Calculated properties

formula  symmetry  case  lab value  theory  remark  result
(112̄0)-oriented trigonal GaAlP₂ surface  P3m1  5.7 Å film  -  GGA-PBE  doubtful: it includes the strain energy of another functional's geometry  surface energy 0.8 J m-2
InScZnO4  R3m  (11-20) surface, 6.8 Å film  -  GGA-PBE  doubtful: it includes the strain energy of another functional's geometry  surface energy 1.1 J m-2
(110)-oriented B1 LiH surface  -  5.6 Å film  -  GGA-PBEsol  -  surface energy 0.8 J m-2
orthorhombic ZrTi₃N₄Cl₄  Cmm2  freestanding sheet, 2 layers  -  PBE+D3(BJ)  -  calculated minimum direct band gap 0.557 eV
orthorhombic NiGe  Pnma  -  volume = 13.40 Å³/atom (diffraction)  GGA-PBE  -  cell volume per atom 14 Å³ per atom
orthorhombic Ag₂CuSn  Pmn2₁  -  -  GGA-PBE  -  near-Fermi-level density of states (DOS, window half-width ≈ 0.2 eV) 0.265 states/eV per atom
Ni3Ga  -  (111) film, about 8 Å thick, with Ge for the outermost Ga  -  GGA-PBEsol  -  mean nearest-neighbour distance 2.464 Å; geometric thickness (center to center of the outermost atoms) 6.174 Å; nearest-neighbour distance from a substitution site to the rest of the slab 2.497 Å
orthorhombic TaMoS₄  Pmmn  freestanding sheet, 2 layers  -  r2SCAN+rVV10  -  near-Fermi-level density of states (DOS, window half-width ≈ 0.2 eV) 0.374 states/eV per atom
ZrSiC2  P63mc  (10-10) surface, 8.5 Å film  -  GGA-PBEsol  -  mean nearest-neighbour distance 1.922 Å; vertical distance between the film's topmost and bottommost nuclei 8.297 Å; shortest interatomic distance 1.804 Å
tetragonal Mg₂Ag  I4/mmm  -  -  WC  -  near-Fermi-level density of states (DOS, window half-width ≈ 0.2 eV) 0.264 states/eV per atom; Fermi-surface average of vF 11.74 10⁵ m/s
Sn3Ge2  Cm  -  -  GGA-PBE  -  calculated Eg 0.0 eV
tetragonal AlGaAs₂  P4/mmm  -  -  GGA-PBEsol  -  near-Fermi-level density of states (DOS, window half-width ≈ 0.4 eV) 0.443 states/eV per atom; AlAs–GaAs mixing energy (Fm3̄m endmembers as reference) 4.503 meV atom⁻¹
Sn2S3Se  Cm  sheet, 2 layers  -  r2SCAN+D3(BJ)-ATM  -  calculated Eg 1.4 eV
cattierite (CoS₂)  -  substitutional Se impurity at the S site (Se_{S}), 12.5% Se  -  GGA-PBEsol  -  near-Fermi-level density of states (DOS, window half-width ≈ 0.4 eV) 0.635 states/eV per atom; spin polarisation of the electronic states near the Fermi level 11.83 %; largest atomic spin magnetic moment 0.729 Bohr magnetons
cubic Zn₃CdO₄  P4̄3m  -  -  WC  -  K0 158 GPa
monoclinic Ba₂BiTaO₆  Pm  neutral H interstitial (Hᵢ), 30-atom cell, from the pure elements  -  revPBE  doubtful: it includes the strain energy of another functional's geometry  formation energy 1.5 eV